Computed values

- ordered LaGa0.5Al0.5Se3 (C2/m): LDA (remark: doubtful: the gap is so narrow that the bands may be inverted) me* 0.24 m₀
- As1 Ga1 (P63mc), on the lattice of InAs: PBEsol (remark: doubtful) polycrystalline shear modulus in the Voigt-Reuss-Hill approximation 29.40 GPa, E_VRH 61.76 GPa, elastic tensor component C11 64.03 GPa, elastic tensor component C12 5.89 GPa, elastic tensor component C13 -1.49 GPa, elastic tensor component C33 72.15 GPa; vs observed: unstrained As1 Ga1 (F-43m): shear modulus 46.6 GPa, Young's modulus 124 GPa
- Al1 In2 N2 Sb1 (Pm): PET-OMat-S (machine-learned potential) formation energy per atom -0.1 eV per atom
- β-CuCl: PBE frequency of the lowest Γ-point optical mode (negative values denote imaginary frequencies) 30.22 cm-1
- C3 Ge2 Si4 Sn1 (P3m1): PET-MAD-S 1.6 (machine-learned potential) volume 15 Å3/atom
- epsilon-TaN (P-62m), +0.8% uniaxial strain along [0001]: PBEsol density of states N(E) averaged over approximately EF ± 0.2 eV 0.098 states/eV per atom, ΔE vs. the undeformed cell 1.309 meV per atom, σ (uniaxial, tension positive) 4.907 GPa
- TiAl2 (Cmmm), -1.2% biaxial strain in the (001) plane: PET-OMAD-S (machine-learned potential) ΔE vs. the undeformed cell 2.652 meV per atom, ⟨σ∥⟩ (tension positive) -2.434 GPa
- Mn2BO3F (Pnma): PBE+U formation energy per atom -2.6 eV per atom
- wurtzite BP (P63mc), at 10 GPa: LDA a-axis lattice constant 3.106 Å, unit-cell parameter c 5.157 Å, mass per unit volume 3.222 g/cm^3, average nearest-neighbor distance 1.908 Å, shortest P–neighbor distance in the first coordination shell 1.908 Å, maximum first-shell P–neighbour separation r_max 1.927 Å; vs observed: BP (sphalerite, F-43m) at ambient pressure: density 2.97 g/cm³ (theoretical (X-ray) density)
- O4 Si1 Ti1 (P-6m2): HSEsol calculated lowest direct bandgap 5.816 eV
- Mo1 W2 (P-3m1), +1.5% biaxial strain in the (0001) plane, other dimensions held: PBEsol density of states N(E) averaged over approximately EF ± 0.2 eV 0.507 states/eV per atom, mean Fermi speed 7.643 10⁵ m/s, ΔE vs. the undeformed cell 15.17 meV per atom, ⟨σ∥⟩ (tension positive) 10.01 GPa
- ordered Ba0.5Sr0.5TiO3 (Cm): WC (remark: doubtful: it includes the strain energy of another functional's geometry) relative energy E_rel (reference: P4/mmm structure) 1.20 meV per atom